Ca1 Ga8 O48 Se16 Sr3 (P1, No. 1) was studied in HSE06, where its calculated band-gap energy equals 5.81 eV.

Experimentally, Nb3S4 (P63/m) has a band gap of 0 eV (a metal, no gap). Nb3S4 (P63/m) was studied in r2SCAN+rVV10, where its calculated band-gap energy equals 0.00 eV.

When RhSn2 (I4/mcm) is measured, the band gap is 0 eV (C16, a metal, no gap). Within r2SCAN+rVV10, RhSn2 (I4/mcm) is found to have a calculated band-gap energy of 0.00 eV.

O9 Tm1 V3 (C2/c, No. 15) was studied in HSE06 (remark: 4f levels left out), where its calculated band-gap energy equals 4.26 eV.

Experimentally, Lu2SiO5 (C2/c) has an optical gap of 6.6 eV (8 K). Within HSE06, X2-Lu2SiO5 (C2/c) is found to have a calculated band-gap energy of 6.18 eV.

Within HSE06, Mo1 O6 Sc2 (P4_2/mnm, No. 136) is found to have a calculated band-gap energy of 3.10 eV.

Within BEEF-vdW, C15 GdNi2 is found to have a calculated band-gap energy of 0.00 eV.

Within HSE06, O4 Sr1 Tb2 (Pnma, No. 62) (remark: 4f levels left out) is found to have a calculated band-gap energy of 5.16 eV.

Within HSE06, Al4 C2 S1 Se1 (Pc, No. 7) is found to have a calculated band-gap energy of 3.36 eV.

Y24Cu7NiO48 (P-1) was studied in r2SCAN+U, where its calculated band-gap energy equals 1.07 eV.

Within r2SCANh, Bi16Mg7ScO48 (Fmmm) is found to have a calculated band-gap energy of 0.00 eV.

Ge1 Sn1 Te2 (Pm, No. 6) was studied in HSE06, where its calculated band-gap energy equals 0.33 eV.

Within r2SCAN+rVV10, Ba1 Te4 Tm2 (Pnma, No. 62) (remark: 4f levels left out) is found to have a calculated band-gap energy of 1.03 eV.

Mo1 N4 Sc3 (P2/c, No. 13) was studied in HSE06, where its calculated band-gap energy equals 1.27 eV.

La3AlTe6 (Cmc21) was studied in HSE06, where its calculated band-gap energy equals 1.81 eV.

C6 Ta5 Zr1 (C2/m, No. 12) was studied in r²SCAN, where its calculated band-gap energy equals 0.00 eV.